Simulation summary

With GGA-PBEsol, we obtain for SrYGa4 (F-43m) a volume of 20.3 Å³/atom.
With MACE-MPA-0+D3(BJ) (machine-learned potential), we obtain for Ag2In2SeSTe2 (P1) a bulk modulus of 45 GPa.
With PET-OMat-S (machine-learned potential), we obtain for ZnO (shear strain of +4.5% between the [0001] and [1-100] directions) an energy relative to the unstrained cell of 3.213 meV/atom and a shear stress of 1.777 GPa.
Calculations on Mo2WMn6Pt3 (C2/m) with r²SCAN (remark: doubtful: it includes the strain energy of another functional's geometry) yield an energy of mixing from MoMn2Pt and WMn2Pt in the P4/mmm structure of 0.457 meV/atom.
Calculations on SiH3I (Pmn2_1) with rVV10 yield a volume of 19.2 Å³/atom. As measured, SiH3I (P21/c) has a volume of 19.59 Å³/atom (diffraction).
With GGA-PBEsol, we obtain for ScHf2N3 (Immm) a longitudinal speed of sound in a polycrystal of 6.828 km/s, a transverse speed of sound in a polycrystal of 4.120 km/s and an elastic Debye temperature of 604.7 K.
Calculations on TaRu3Al2 (P4/mmm) with MS0 yield a density of states within about 0.4 eV of the Fermi level of 0.371 states/eV per atom.
With PET-MAD-S 1.6 (machine-learned potential), we obtain for PbSn2SSe2 (P-3m1) a bulk modulus of 50 GPa.
Calculations on TiAg3 (P6_3/mmc) with HSE yield a theoretical band gap of 0.00 eV.
Calculations on GaSnSb (P-3m1) with SevenNet-l3i5 (machine-learned potential) yield a shear modulus (Hill average) of 10.08 GPa, a Young's modulus (Hill average) of 27.23 GPa, an elastic constant C11 of 48.46 GPa, an elastic constant C12 of 21.27 GPa, an elastic constant C13 of 22.89 GPa and an elastic constant C33 of 43.00 GPa.
Calculations on Cs4ZnAs2 (R-3m) with GGA-PBEsol yield a volume of 43.7 Å³/atom.
With rVV10, we obtain for ordered GaTe0.75Se0.25 (Pm) (shear strain of +4.5% between the [100] and [010] directions) (remark: doubtful: the gap is so narrow that the bands may be crossed or inverted) a theoretical band gap of 0.04 eV.
With AM05, we obtain for CuPN2 (I-42d) (uniaxial ε_[001] = +2.4%, ε⊥ = 0) a theoretical band gap of 1.78 eV.
With GGA-PBEsol, we obtain for YRh2Sn (I4/mmm) an elastic constant C13 of 135.5 GPa, an elastic constant C33 of 196.8 GPa, an elastic constant C44 of 68.70 GPa, a Drude plasma energy (mean over directions) of 4.536 eV, a Drude plasma energy (in the basal plane) of 2.486 eV and a Drude plasma energy (along c) of 7.026 eV.
With GGA-PBEsol, we obtain for In5Ga2N7 (I-4m2) a shear modulus (Hill average) of 62.69 GPa, a Young's modulus (Hill average) of 164.7 GPa, an elastic constant C11 of 251.9 GPa, an elastic constant C12 of 64.32 GPa, an elastic constant C13 of 124.1 GPa and an elastic constant C33 of 198.2 GPa.
With PET-OMAD-S (machine-learned potential), we obtain for Au3Cu2 (C2/m) a volume of 14.9 Å³/atom.
With r²SCAN, we obtain for Cs2TaOBr5 (I4mm) a volume of 34.9 Å³/atom.
With r²SCAN, we obtain for BaRh2GaAs (I4mm) (ε_biax = +1% in the (100) plane, all other strains zero) a density of states within about 0.2 eV of the Fermi level of 0.269 states/eV per atom, an energy relative to the unstrained cell of 2.064 meV/atom and a mean in-plane stress, positive in tension of 1.503 GPa.
Calculations on LaCo2B2 (I4/mmm) (-3% biaxial strain in the (001) plane, other dimensions held) with MACE-MPA-0 (machine-learned potential) (remark: without LO-TO splitting) yield a highest zone-center phonon frequency of 583 cm-1.
Calculations on KIrS2 (P-3m1) (in the KIrSe2 lattice) with r²SCAN yield a lowest optical phonon at the zone centre (negative if imaginary) of 72.93 cm⁻¹, a mean electronic relative permittivity of 7.776 and a long-wavelength refractive index (mean over directions) of 2.788.
With HSE, we obtain for SrZnTeO5 (C2/c) a highest zone-centre vibration of the computed cell of 815.5 cm⁻¹.
Calculations on BaPdSi2 (R-3m) with r²SCAN yield a resistivity times mean free path, ρλ (in the basal plane) of 16.43 10⁻¹⁶ Ω m² and a resistivity times mean free path, ρλ (along c) of 43.77 10⁻¹⁶ Ω m².
Calculations on Li2PtO2 (Immm) with r²SCAN yield a density of 7.664 g/cm³, a mean distance to the nearest neighbour of 1.955 Å, a lattice constant a of 3.071 Å, a lattice constant b of 3.791 Å, a lattice constant c of 8.968 Å and a mean distance from the Pt site to its 4 nearest neighbours of 2.047 Å.
With BEEF-vdW, we obtain for Be2GeSiAs4 (I-4) a volume of 20.0 Å³/atom.
With r²SCAN, we obtain for NbIn2 (P4/mmm) a resistivity times mean free path, ρλ (in the basal plane) of 13.81 10⁻¹⁶ Ω m² and a resistivity times mean free path, ρλ (along c) of 96.21 10⁻¹⁶ Ω m².
With HISS, we obtain for NbNi2Si2 (I4/mmm) a volume of 12.5 Å³/atom.
Calculations on CdHgZnTe3 (Pmm2) with GGA-PBEsol yield a theoretical band gap of 0.22 eV.
Calculations on SiC (Imm2) (under an applied pressure of 10 GPa) with GW (G0W0@HSE06) yield a theoretical smallest direct gap of 2.657 eV. Experiment gives SiC (3C, F-43m) at ambient pressure a smallest direct gap of 5.8 eV (X5v-X1c critical point transition, assigned with band calculation, reflectivity).
Calculations on La2ScGe2 (Immm) with GGA-PBEsol yield a volume of 25.4 Å³/atom.
With PBEsol+D3(BJ)-ATM, we obtain for Rb2Mg2H4ClF (I4/mmm) a transverse speed of sound in a polycrystal of 3.150 km/s and an elastic Debye temperature of 418.0 K.
Calculations on TaTiCrRu (P4mm) with r²SCAN yield a density of states within about 0.2 eV of the Fermi level of 0.502 states/eV per atom, a mean Fermi velocity of 4.552 10⁵ m/s, a spin polarisation near the Fermi level of -54.81 % and a largest spin moment on one atom of 1.293 μB.
With SevenNet-0 (machine-learned potential), we obtain for ScMgPt2Al (I-4m2) a formation energy of -0.91 eV/atom.